AsBeNa [P-6m2] was studied in PBEsol+D3(BJ), where its volume per atom equals 17.9 Å^3/atom. Measurements on AsBeNa (P63/mmc) find a volume of 18.85 Å³/atom (diffraction).